Formula & Symmetry & System & measured & Method & Remark & Result \\
\hline
Zr2Ni2Sn & Cmmm, no. 65 & - & - & AM05 & - & mean density of states in a window of roughly ±0.2 eV centred on EF 0.637 states/eV per atom \\
SnPb2O6 & C2/m, no. 12 & - & - & SCAN & doubtful: it includes the strain energy of another functional's geometry & alloy formation enthalpy from the C2/m parent compounds PbO2 and SnO2 3.274 meV atom⁻¹ \\
W3Te5O & Cm & - & - & r2SCAN+rVV10 & - & directionally averaged hole effective mass (harmonic mean) 0.914 m0 \\
Hf2CN4 & P-3m1, no. 164 & - & - & DFT (PBEsol) & - & electron effective mass m* 1.06 m0 \\
TlGa4AlP6 & P3m1, no. 156 & - & - & r2SCAN meta-GGA & - & density 4.504 g/cm^3; average distance from each atom to its closest neighbor 2.375 Å; a 3.918 Å; unit-cell parameter c 19.30 Å; ⟨d⟩ from the Tl site to its 4 NNs 2.532 Å \\
Rh2PtIn & I4/mmm, no. 139 & - & - & PET-MAD-S 1.6 (machine-learned potential) & - & average volume per atom 15 Å³ per atom \\
TaWMo2S8 & P3m1, no. 156 & (0001) plane strained biaxially by +1.5%, remaining dimensions unchanged & - & rVV10 & - & lowest Γ-point phonon frequency excluding acoustic modes (imaginary reported as negative) 15.50 cm⁻¹ \\
ZrMoSi2 & Pmm2, no. 25 & - & - & PET-OMAD-S (machine-learned potential) & without LO-TO splitting & highest-frequency Γ mode without LO–TO splitting 414 cm⁻¹ \\
Nb3Rh & Pm-3n & - & volume = 16.73 Å³/atom (diffraction) & r2SCAN meta-GGA & - & average volume per atom 17 Å³ per atom \\
MgZn3S2Se2 & Pm, no. 6 & - & - & DFT (PBEsol) & - & average volume per atom 22 Å³ per atom \\
RhTeS2 & C2/m, no. 12 & +0.8% isotropic strain within the (001) plane & - & r2SCAN meta-GGA & - & lowest Γ-point phonon frequency excluding acoustic modes (imaginary reported as negative) 51.17 cm⁻¹ \\
Y4GePTe2 & P2/m & - & - & HSE06 hybrid DFT & - & average volume per atom 27 Å³ per atom \\
Sc3RuAg2 & P4/mmm & - & - & r2SCAN meta-GGA & without LO-TO splitting & highest-frequency Γ mode without LO–TO splitting 291 cm⁻¹ \\
Na2LaO6I & R-3, no. 148 & +1% isotropic strain within the (11-20) plane & - & r2SCAN meta-GGA & - & energy difference ΔE with respect to the unstrained lattice 1.487 meV atom⁻¹; half-trace of the in-plane stress tensor (compression negative) 1.698 GPa \\
RaGa2H6 & R3m, no. 160 & - & - & r2SCAN+D3(BJ) & - & lowest Γ-point phonon frequency excluding acoustic modes (imaginary reported as negative) -262.0 cm⁻¹ \\
Ba2NF & R-3m, no. 166 & +1.6% isotropic strain within the (0001) plane & - & DFT (PBEsol) & - & average volume per atom 23 Å³ per atom \\